Simulation summary

Calculations on Bi2Sn3Se6 (Cmcm) with DFT (r2SCAN) yield an average volume per atom of 28.9 Å³/atom.
With r2SCAN+rVV10, we obtain for sphalerite zinc telluride an average volume per atom of 28.1 Å³/atom. As measured, it has a volume of 28.08 Å³/atom (diffraction).
Calculations on Nb3Ru (P4/mmm) with DFT (r2SCAN) yield a ΔEf of -0.25 eV atom⁻¹.
With DFT (r2SCAN), we obtain for the L21 Ni2HfAl (111) surface (nonmagnetic calculation) a surface formation energy of 2.28 J/m².
Calculations on Hg2Ti5N4 (P-3m1) with a learned potential, on slabs that it relaxed and DFT didn't yield an average surface energy of the equilibrium crystal shape from slabs relaxed with a machine-learned potential rather than DFT of 1.46 J/m², a fractional contribution of the dominant facet family to the Wulff surface area, using MLFF-relaxed rather than DFT-relaxed slabs of 65 %, a flatness of the Wulff construction from slabs optimized with a machine-learned interatomic potential and not with DFT of 1.5, a Wulff shape elongation (MLIP-relaxed slabs, no DFT relaxation) of 1 and a Wulff shape sphericity (MLIP-relaxed slabs, no DFT relaxation) of 0.83.
Calculations on the L21 Ni2ZrAl (331) surface (nonmagnetic calculation) with DFT (PBE) yield a surface formation energy of 1.85 J/m².
With an independent-particle absorption spectrum (r2SCAN, shifted to HSE06's gap), we obtain for NaVO2(OH)2 (Fdd2) (gap: HSE06, wavelength: 589, thickness: 500) a calculated absorption onset relative to the band gap of 0.07 eV, a refractive index n (λ = 589 nm) of 1.82 and a Δn(589 nm) of 0.137.
Calculations on the BaPt2 (11-20) surface (P6/mmm) with DFT (PBE) yield a work function of 3.51 eV.
Calculations on palladium selenate (C2/c) with DFT (r2SCAN) yield a theoretical density of 4.48 g/cc, a ΔE vs. competing phases of 82 meV/atom and a cohesive energy per atom of 3.53 eV atom⁻¹.
Calculations on the Ag11Sb (001) surface (C2/m) with DFT (r2SCAN) yield a surface formation energy of 0.26 J/m².
With hybrid DFT (HSE06), we obtain for Pr4Zn2P2O5 (R-3m) (remark: 4f levels left out) a calculated band gap of 1.99 eV.
Calculations on ScOF (Pca21) with DFT (r2SCAN) yield a theoretical density of 3.95 g/cc and a cohesive energy per atom of 6.64 eV atom⁻¹.